Computed values

We ran PBEsol on TiRu3Al6 (Amm2) (+2% biaxial strain in the (010) plane, other dimensions held) and found that its DOS near E<sub>F</sub> (about ±0.2 eV) is 0.443 states/eV per atom, its strain energy is 12.80 meV atom⁻¹ and its mean biaxial stress (tension positive) is 6.900 GPa.
We ran PBEsol on Ti3C2Ge (P63/mmc) (-2% uniaxial strain along [1-100]) and found that its volume is 11.9 Å3/atom.
We ran PBEsol on Ag2InSn (P3m1) (+2% biaxial strain in the (0001) plane) and found that its lattice parameter a is 3.325 Å, its lattice parameter c is 17.84 Å, its crystal density is 8.736 g/cc, its average nearest-neighbor distance is 2.888 Å, its min. Sn–1NN distance is 2.915 Å and its distance from tin to the furthest atom in its first coordination sphere is 3.325 Å.
When IrWO5 (Amm2) is calculated with PET-OMat-S (machine-learned potential), the isotropic shear modulus μ (Hill approximation) is 85.67 GPa and the polycrystalline Young's modulus (Hill) is 223.7 GPa.
When ScGe<sub>2</sub>SbSe<sub>5</sub> (P3m1, trigonal) (uniaxial strain ∥ [1-100]: +3%) is calculated with rev-vdW-DF2, the calculated E<sub>g</sub> is 0.61 eV.
We ran PBE on VTa2NbN4 (P3m1) (at 3 GPa) and found that its calculated E<sub>g</sub> is 0.00 eV.
When BN (P63/mmc) is calculated with rVV10, the calculated smallest valence-to-conduction band gap at the same k-point is 3.614 eV. In experiments on BN (hexagonal (layered), P63/mmc), the smallest direct gap is 6.42 eV (film, 300 K, photocurrent excitation spectroscopy).
When Ga<sub>2</sub>GeSiO<sub>7</sub> (Cm, monoclinic) is calculated with r2SCAN+D3(BJ)-ATM, the formation enthalpy is -2.24 eV/atom.
When Ru<sub>4</sub>HfNbSi<sub>4</sub> (P4/mmm, tetragonal) is calculated with BLYP, the formation enthalpy is -0.39 eV/atom.
When NbSn<sub>2</sub> (Fddd, orthorhombic) is calculated with PBEsol, the lattice parameter a is 5.626 Å, the lattice parameter b is 9.812 Å, the lattice parameter c is 19.06 Å, the crystal density is 8.342 g/cc, the average nearest-neighbor distance is 2.870 Å and the min. Nb–1NN distance is 2.829 Å. Experiment gives it a = 5.648, b = 9.86, c = 19.127 Å (diffraction, on the paper's own axes) and a density of 8.08 g/cm³.
When Co<sub>2</sub>AgCu<sub>2</sub> (R-3m, rhombohedral) is calculated with PET-OMat-S (machine-learned potential) (remark: without LO-TO splitting), the highest phonon wavenumber at q = 0 (without LO–TO splitting) is 290 cm^-1.
We ran SevenNet-l3i5 (machine-learned potential) on rutile-type CoF<sub>2</sub> (ε<sub>biax</sub> = -0.8% in the (001) plane) (remark: without LO-TO splitting) and found that its highest phonon wavenumber at q = 0 (without LO–TO splitting) is 441 cm^-1.
When GeSi<sub>3</sub> (Cm, monoclinic) (ε<sub>biax</sub> = -3% in the (001) plane) is calculated with PBEsol, the lattice parameter a is 19.58 Å, the lattice parameter b is 3.773 Å, the lattice parameter c is 6.793 Å, the crystal density is 3.287 g/cc, the average nearest-neighbor distance is 2.324 Å and the min. Si–1NN distance is 2.308 Å.
When CoVAs<sub>2</sub> (Pmn2<sub>1</sub>, orthorhombic) is calculated with PBEsol, the volume is 14.1 Å3/atom.
When SiO<sub>2</sub> (Fddd, orthorhombic) (ε<sub>biax</sub> = +0.5% in the (001) plane) is calculated with non-SCC DFTB (tight binding), the volume is 13.1 Å3/atom. Experimentally, unstrained SiO2 (P3221) has a volume of 12.54 Å³/atom (diffraction).
When LiNb<sub>2</sub>AgO<sub>6</sub> (R32, rhombohedral) (uniaxial strain ∥ [0001]: +2%) is calculated with HSE06@PBE, the calculated E<sub>g</sub> is 3.29 eV.
We ran r²SCAN on CoSnF6 (Fm-3m) and found that its volume is 15.8 Å3/atom. When CoSnF6 (R-3) is measured, the volume is 13.65 Å³/atom (diffraction).
When GeSi<sub>4</sub>C<sub>5</sub> (P3m1, trigonal) is calculated with GFN1-xTB (tight binding), the electron band mass is 0.54 mₑ.
When HfNbTi<sub>2</sub>O<sub>8</sub> (P422, tetragonal) is calculated with PET-OMat-S (machine-learned potential), the volume is 10.5 Å3/atom.
When InGaZnO<sub>4</sub> (R3m, rhombohedral) (ε<sub>biax</sub> = -0.8% in the (0001) plane) is calculated with PBE, the lattice parameter a is 3.329 Å, the lattice parameter c is 26.30 Å, the crystal density is 6.193 g/cc, the average nearest-neighbor distance is 2.005 Å, the min. Zn–1NN distance is 1.994 Å and the distance from zinc to the furthest atom in its first coordination sphere is 2.013 Å. In the lab, InGaZnO4 (amorphous) shows a density of 5.9 g/cm³ (film, X-ray reflectivity).
We ran PBE+D3(BJ) on Cd<sub>6</sub>S<sub>3</sub>Se<sub>2</sub>Te (P4/mmm, tetragonal) and found that its volume is 22.6 Å3/atom.
We ran PBEsol on AlTaO<sub>4</sub> (C2/m, monoclinic) (ε<sub>biax</sub> = -3.6% in the (001) plane) and found that its lattice parameter a is 11.73 Å, its lattice parameter b is 3.649 Å, its lattice parameter c is 6.600 Å, its crystal density is 6.700 g/cc, its average nearest-neighbor distance is 1.826 Å and its min. O–1NN distance is 1.778 Å. In experiments on AlTaO4 (C2/m), a = 12.135, b = 3.776, c = 6.449 Å (database entry for the structure in Z. Anorg. Allg. Chem. 596, on the paper's own axes). In experiments on unstrained AlTaO4 (alumotantite, Pbcn), the density is 7.47 g/cm³.
We ran CHGNet 0.3.0 (machine-learned potential) on PdBi (P6<sub>3</sub>/mmc, hexagonal) and found that its volume is 23.2 Å3/atom. In experiments on it, the volume is 22.04 Å³/atom (diffraction).
We ran LDA on PbHfO<sub>2</sub>S (P4/mmm, tetragonal) (pressure: 6 GPa) and found that its volume strain ε<sub>V</sub> is -4.011 %.
When WSiC<sub>2</sub> (P3m1, trigonal) (P3m1 site ordering, fraction of unlike pairs = 12%) is calculated with rev-vdW-DF2, the calculated E<sub>g</sub> is 0.00 eV.
When TiCu (R-3m) is calculated with AM05, the DOS near E<sub>F</sub> (about ±0.2 eV) is 1.210 states/eV per atom and the mean Fermi speed is 3.219 10⁵ m/s.
When WMoCu5Ir (#38) is calculated with PBEsol, the DOS near E<sub>F</sub> (about ±0.2 eV) is 0.622 states/eV per atom.
When LuLa<sub>4</sub>Sc<sub>3</sub>Si<sub>4</sub> (C2/m, monoclinic) is calculated with PBEsol, the lattice parameter a is 6.097 Å, the lattice parameter b is 15.95 Å, the lattice parameter c is 6.099 Å, the crystal density is 5.477 g/cc, the average nearest-neighbor distance is 2.968 Å and the interaxial angle β in the conventional cell is 90.61 °.
We ran PET-OMAD-S+D3(BJ) (machine-learned potential) on zincblende CuCl (uniaxial strain ∥ [110]: +1.5%) and found that its volume is 17.9 Å3/atom. In experiments on unstrained CuCl (F-43m), the volume is 19.90 Å³/atom (diffraction).
We ran GFN1-xTB (tight binding) on rocksalt TiN (Fm-3m, cubic) (ε<sub>biax</sub> = -1% in the (001) plane) and found that its strain energy is 1.957 meV atom⁻¹ and its mean biaxial stress (tension positive) is -4.087 GPa.
We ran PBE+D3(BJ) on In<sub>3</sub>Se<sub>2</sub>S (Cm, monoclinic) (ε<sub>biax</sub> = +1.5% in the (001) plane) and found that its volume is 28.8 Å3/atom.
We ran r²SCAN on an ultrathin sheet of HfSe<sub>2</sub> and found that its E<sub>vac</sub> − E<sub>VBM</sub> is 5.94 eV.